DFT results

With DFT (r2SCAN), we obtain for the W-Ru-Pt compound W$_2$RuPt (Pmm2) a volume per atom of 15.0 Å^3/atom. Calculations on ZrGeSi$_2$O$_8$ (Pm) with r²SCAN+D3(BJ)-ATM yield a computed bandgap of 2.08 eV. With PBE+rVV10L, we obtain for aluminum vanadium sulfide (AlVS$_4$) (Cmmm) (remark: doubtful) an electronic density of states near the Fermi level (within about 0.2 eV) of 0.363 states/eV per atom. Calculations on Li$_3$InAs$_2$Mo$_2$O$_{14}$ (P-1) with DFT (LDA) yield a computed bandgap of 2.77 eV. With PET-MAD-S 1.6 (machine-learned potential), we obtain for Zn$_8$S$_2$Se$_3$Te$_3$ (Pm) (remark: without LO-TO splitting) a highest phonon wavenumber at q = 0 (without LO–TO splitting) of 296 cm^-1. With DFT (LDA), we obtain for Mo3Te (Fm-3m) an electronic density of states near the Fermi level (within about 0.2 eV) of 1.353 states/eV per atom. With MACE-MPA-0 (machine-learned potential), we obtain for aluminum indium gallium oxide (Al$_2$InGaO$_6$) (P-3m1) (biaxially strained by +0.8% in the (0001) plane) a volume per atom of 10.6 Å^3/atom. Calculations on rock-salt TiN (Fm-3m) with DFT (PBE) yield a volume per atom of 9.6 Å^3/atom. Measurements on it find a volume of 9.49 Å³/atom (diffraction). Calculations on yttrium gallium aluminum nitride (YGaAl$_2$N$_4$) (Pm) with GW (G0W0@PBE) yield a computed direct band gap of 3.825 eV. With DFT (PBEsol), we obtain for Ag4BN2Cl (P4/mmm) a volume per atom of 15.5 Å^3/atom. Calculations on cadmium zinc oxide (CdZnO$_2$) (Cmmm) with rSCAN (remark: doubtful: it includes the strain energy of another functional's geometry) yield a formation energy from the elements of -1.39 eV/atom. With DFT (PBE), we obtain for the Mn-Co-Al compound MnCoAl$_2$ (P4/mmm) a volume per atom of 12.4 Å^3/atom. With PET-OMat-S (machine-learned potential), we obtain for Cr3SnO (P-4m2) (remark: doubtful) an elastic stiffness c44 of 33.80 GPa, a highest zone-center phonon frequency of the computed cell of 361.7 cm^-1, a ν$_H$ of 0.351, a longitudinal wave velocity of the polycrystalline aggregate of 3.840 km s⁻¹, an aggregate shear-wave velocity V$_S$ of 1.842 km s⁻¹ and a Θ$_D$ (elastic) of 242.4 K. With DFT (PBEsol), we obtain for barium titanium oxide (Ba$_3$TiO$_5$) (I4/mcm) a computed bandgap of 2.64 eV. With GW (G0W0@PBEsol), we obtain for orthorhombic BaTiO$_3$ (+0.75% uniaxial strain parallel to [001]) a computed direct band gap of 4.205 eV. Experimentally, unstrained BaTiO3 (tetragonal, P4mm) has a smallest direct gap of 3.13 eV (single crystal, 298 K, from k^2 extrapolation, optical absorption edge). Calculations on zinc tin oxide (ZnSnO$_3$) (C2/m) with DFT (PBE) yield a computed bandgap of 0.75 eV. In the lab, ZnSnO3 (phase not stated) shows a band gap of 3.5 eV (1e+20 carriers per cm³). With DFT (r2SCAN), we obtain for tantalum niobium nitride (TaNb$_6$N$_7$) (R-3) a formation energy from the elements of -1.12 eV/atom. Calculations on titanium tantalum cobalt silicide (TiTaCo$_2$Si$_2$) (Pmn2$_1$) (+1.5% uniaxial strain parallel to [001]) with DFT (PBEsol) yield a volume per atom of 12.9 Å^3/atom. With DFT (PBEsol), we obtain for Sr2HfPbO6 (I4/m) (on the lattice of Sr2HfRuO6) a computed bandgap of 3.11 eV. With PET-OMat-S+D3(BJ) (machine-learned potential), we obtain for Al4Te2SeS (P3m1) a compression modulus of 28 GPa. With DFT (PBE), we obtain for Si3GeSn2 (Imm2) (+3% uniaxial strain along [010], other dimensions held) a computed bandgap of 0.00 eV. With PBE+D3(BJ), we obtain for Ga$_3$AlN$_2$P$_2$ (P3m1) a volume per atom of 15.4 Å^3/atom. With DFT (PBE), we obtain for tungsten molybdenum aluminum nitride (WMo$_2$AlN$_4$) (Cm) an electronic density of states near the Fermi level (within about 0.2 eV) of 0.361 states/eV per atom. With DFT (PBE), we obtain for ZrRu2Nb2N5 (Imm2) a formation energy from the elements of -0.52 eV/atom.